Crystal  Symmetry  Case  Method  Remark  Result  experiment
BaRh3Cu2 intermetallic  P6/mmm  -  HSE06  -  density of states within about 0.2 eV of the Fermi energy 0.685 states/eV per atom; G_Hill 45.60 GPa; VRH-averaged elastic modulus E 121.6 GPa; single-crystal elastic constant C11 174.0 GPa; single-crystal elastic constant C12 108.2 GPa; single-crystal elastic constant C13 83.98 GPa  -
Hf5Ni3  P4/mmm  -  LDA  -  computed energy band gap 0.00 eV  -
Cr2O3 (chromia)  Immm  spins 120° spiral  HISS  -  computed energy band gap 4.87 eV  Cr2O3 (R-3c): band gap 3.3 eV (mostly optical)
strontium zirconium oxide (Sr4Zr4O11)  Amm2  -  r2SCAN  doubtful  reciprocal of the direction-averaged inverse hole effective mass 0.972 m0  -
Zr3Ir2RhAl3 intermetallic  P-62m  -  PBEsol  -  formation enthalpy -0.91 eV per atom  -
Ta2VFe3 intermetallic  P63/mmc  -  MS-PBEl  doubtful  magnetization M 0.70 μ_B/atom  -
sodium thallium indium iodide (Na2TlInI4)  Imma  -  r2SCAN  -  m_e* 0.46 m0  -
Mg4Ge3Se5Te2  R3m  -1% biaxial strain in the (0001) plane  HSE06  -  strain perpendicular to the (0001) plane 0.731 %  -
Mg4SSe3  Pmn21  -  LDA  -  formation enthalpy -1.34 eV per atom  -
Ca2TaO3  Immm  at 16 GPa  mBEEF  -  V/N 11.4 Å³/atom  -
Lu3IrCo2  P-3m1  -  SevenNet-0 (machine-learned potential)  -  G_Hill 36.31 GPa; VRH-averaged elastic modulus E 99.18 GPa; single-crystal elastic constant C11 167.6 GPa; single-crystal elastic constant C12 98.42 GPa; single-crystal elastic constant C13 100.8 GPa; single-crystal elastic constant C33 171.3 GPa  -
Sc2Te3 (scandium(III) telluride)  Fmm2  -  PET-OMAD-S (machine-learned potential)  doubtful: it includes the strain energy of another functional's geometry  formation enthalpy -1.20 eV per atom  -
Zr2SbP  P63/mmc  -  PET-OMat-S (machine-learned potential)  -  V/N 21.4 Å³/atom  -
Ti2S  P63/mmc  on the lattice of Hf2S  r²SCAN-L  -  computed energy band gap 0.00 eV  unstrained Ti2S (Pnnm): band gap 0 eV (metallic, no gap)
SiS (silicon monosulfide)  Imma  -  QSGW  -  computed energy band gap 1.69 eV  -
Zr3Pt4Sb4  I-42m  -  PBEsol  without LO-TO splitting  maximum zone-center phonon frequency (no LO-TO splitting) 233 cm-1  -
MoSn2 intermetallic  P6222  -  r2SCAN  -  lattice parameter along the a axis 5.516 Å; length of lattice vector c 14.26 Å; theoretical density 8.843 g/cm³; avg. NN distance r_NN 2.840 Å  -
KAgPtF6  P312  -  PBEsol  -  single-crystal elastic constant C33 18.50 GPa; single-crystal elastic constant C44 10.33 GPa; Poisson's ratio from the Hill-averaged bulk and shear moduli 0.344; polycrystalline longitudinal sound velocity 2.707 km s⁻¹; v_t (polycrystal) 1.320 km s⁻¹; θ_D^el 169.6 K  -
BaIrF6  R-3m  +3% uniaxial strain along [11-20]  PBEsol  -  magnetization M 0.12 μ_B/atom  -
lithium magnesium lead sulfide (Li2MgPbS4)  I-4  -  r2SCAN  -  V/N 22.8 Å³/atom  -
K2Cd intermetallic  P6/mmm  -  LDA  -  single-crystal elastic constant C13 3.64 GPa; single-crystal elastic constant C33 18.40 GPa; single-crystal elastic constant C44 1.38 GPa; Poisson's ratio from the Hill-averaged bulk and shear moduli 0.394; polycrystalline longitudinal sound velocity 2.051 km s⁻¹; v_t (polycrystal) 0.859 km s⁻¹  -
vanadium nickel silicide (VNi2Si3)  I-42d  -  LDA  -  density of states within about 0.4 eV of the Fermi energy 0.709 states/eV per atom; maximum atom-resolved spin moment 0.000 μ_B  -
ErMnO3  P63cm  -  r2SCAN  4f levels left out  computed k-mesh bandgap (can be wider than the actual bandgap, values under 0.1 eV given as 0) 0.93 eV  -
indium aluminum sulfide (InAlS2)  Cm  -  TM  doubtful: it includes the strain energy of another functional's geometry  formation enthalpy -0.79 eV per atom  -
PdCu2Ag intermetallic  P4/mmm  -  EAM (force field)  without LO-TO splitting  maximum zone-center phonon frequency (no LO-TO splitting) 225 cm-1  -
Mn4Cu3Al intermetallic  Immm  -  PBEsol  -  theoretical density 8.100 g/cm³; avg. NN distance r_NN 2.340 Å; lattice parameter along the a axis 3.948 Å; b lattice parameter 4.000 Å; length of lattice vector c 11.36 Å; mean Cu-site bond distance (CN = 14) 2.606 Å  -
Ag8In intermetallic  I4/mmm  -  r2SCAN  doubtful: the k-mesh, or the interpolation on it, may be too coarse  density of states within about 0.2 eV of the Fermi energy 0.260 states/eV per atom  -
L10 FePt  P4/mmm  at 2 GPa  WC  -  density of states within about 0.2 eV of the Fermi energy 0.632 states/eV per atom; average band velocity magnitude at E_F 5.073 10⁵ m/s; spin polarization near the Fermi level -35.13 %; maximum atom-resolved spin moment 2.807 μ_B; magnetocrystalline anisotropy per atom (positive favours an easy axis over an easy plane) 1.436 meV/atom; E_MCA/V (easy axis positive) 17.09 MJ/m³  FePt (L1_0, P4/mmm) at ambient pressure: magnetic anisotropy constant 6.6 MJ/m³ (uniaxial Ku); FePt (P4/mmm): ordered moment 2.8 μB (for Fe, by neutron diffraction, on a bulk sample)
zinc copper oxide (ZnCu3O4)  Pm-3n  -  PBEsol  -  reflectivity at 589 nm 26.30 %; index of refraction at 589 nm 1.996; extinction coefficient at 589 nm 1.363; index of refraction at 193 nm 1.500; extinction coefficient at 193 nm 1.189  -
Y3Ru2Al intermetallic  P4/mmm  on the lattice of Y3Ru2In  HSE06  -  single-crystal elastic constant C33 101.0 GPa; single-crystal elastic constant C44 45.08 GPa; Poisson's ratio from the Hill-averaged bulk and shear moduli 0.253; polycrystalline longitudinal sound velocity 4.684 km s⁻¹; v_t (polycrystal) 2.692 km s⁻¹; θ_D^el 318.6 K  -
CaLa2Zn6 intermetallic  P6/mmm  +0.75% uniaxial strain along [0001]  PBEsol  -  V/N 21.6 Å³/atom  -
bismuth scandium oxide (BiSc3O6)  R-3  -  PBEsol  -  computed lowest direct bandgap 2.904 eV  -